HgSbSe₂ in R3̄m was studied in WC, where its volume equals 25 Å³ per atom.
Within DFT (PBE), BaS in P6₃/mmc is found to have a volume of 33 Å³ per atom. Experiment gives BaS (Fm-3m) a volume of 32.58 Å³/atom (diffraction).
Ga2NI in P-6m2 was studied in r²SCAN+rVV10, where its volume equals 21 Å³ per atom.
TaNbC₂ in P6̄ was studied in DFT (PBEsol), where its volume equals 12 Å³ per atom.
K₃Au₃Sb₂ in R3̄m (+1.5% uniaxial strain along [0001]) was studied in PET-OMat-S (machine-learned potential), where its volume equals 32 Å³ per atom. When unstrained K3Au3Sb2 (R-3m) is measured, the volume is 29.83 Å³/atom (diffraction).
Within Stillinger-Weber (force field), hexagonal CdSe is found to have a volume of 28 Å³ per atom. As measured, it has a volume of 28.05 Å³/atom (diffraction).
VIr4B2P in I4/mcm was studied in DFT (PBE), where its volume equals 12 Å³ per atom.
Within WC, SrS₂ in I4/mcm is found to have a volume of 23 Å³ per atom.
Within DFT (PBE), HfPtPd₂Ge₂ in P2/m is found to have a volume of 17 Å³ per atom.
TiSiO₄ in P6̄m2 (+1% uniaxial strain along [11-20]) was studied in DFT (PBE), where its volume equals 21 Å³ per atom.
InGaScAlO₆ in R3 (-0.5% uniaxial strain along [0001]) was studied in DFT (PBEsol), where its volume equals 11 Å³ per atom.
Within PET-OMAD-S (machine-learned potential), Ba₂ZrPbO₆ in I4/m is found to have a volume of 15 Å³ per atom.
Within r²SCAN+D3(BJ), trigonal Te in P3₁21 is found to have a volume of 34 Å³ per atom. Measurements on it find a volume of 33.77 Å³/atom (diffraction).
Within DFT (PBEsol), zinc-blende ZnS in F-43m is found to have a volume of 19 Å³ per atom. In experiments on it, the volume is 19.84 Å³/atom (diffraction).
Within MACE-MPA-0 (machine-learned potential), CsBa2 in P63/mmc is found to have a volume of 80 Å³ per atom.
Within MACE-MPA-0 (machine-learned potential), hexagonal CuSe (+1.5% biaxial strain in the (0001) plane) is found to have a volume of 21 Å³ per atom. As measured, unstrained CuSe (P63/mmc) has a volume of 19.31 Å³/atom (diffraction).